Calculations on Th2Ge (I4/mcm) with r²SCAN yield a heat of formation of -0.64 eV/atom.
Calculations on In2BiCsO6 (P6_3/m) with r²SCAN yield a heat of formation of -1.53 eV/atom.
Calculations on Bi2CuCs5 (R-3m) with r²SCAN yield a heat of formation of -0.42 eV/atom.
Calculations on RuFe2V (P4mm) with r²SCAN yield a heat of formation of -0.16 eV/atom.
Calculations on CsBa2Br5 (I4/mcm) with r2SCAN+rVV10 yield a heat of formation of -2.41 eV/atom.
Calculations on Ga2Co2Ge (P-4c2) with GGA-PBE yield a heat of formation of -0.18 eV/atom.
With r²SCAN, we obtain for LuOs2Ge2 (I4/mmm) a heat of formation of -0.36 eV/atom.
Calculations on Ti2Lu2O5Se2 (Cmmm) with r²SCAN yield a heat of formation of -3.04 eV/atom.
With r²SCAN, we obtain for EuWO4 (I41/a) a heat of formation of -2.86 eV/atom.
Calculations on V2Hf (I4_1/amd) with r²SCAN yield a heat of formation of 0.03 eV/atom.
With r²SCAN, we obtain for ZnLi2O2 (P3_221) a heat of formation of -1.80 eV/atom.
Calculations on Nb5Zr2Mg (P4/mmm) with r²SCAN yield a heat of formation of 0.03 eV/atom.
When K2PdCl4 (P4/mmm) is measured, the formation enthalpy is -1095 kJ/mol, or -1.621 eV/atom (298.15 K). With GGA-PBE, we obtain for K2PdCl4 (P4/mmm) a heat of formation of -1.43 eV/atom.
Calculations on OsGaPb2O6 (C2/m) with r²SCAN yield a heat of formation of -1.37 eV/atom.
As measured, Ni5Y (P6/mmm) has a formation enthalpy of -204.6 kJ/mol (298 K, experimental value quoted from Pasturel et al.). With r2SCAN+rVV10, we obtain for CaCu5-type Ni5Y a heat of formation of -0.28 eV/atom.
Calculations on InCuCs2Br6 (I4/mmm) with HSEsol yield a heat of formation of -1.28 eV/atom.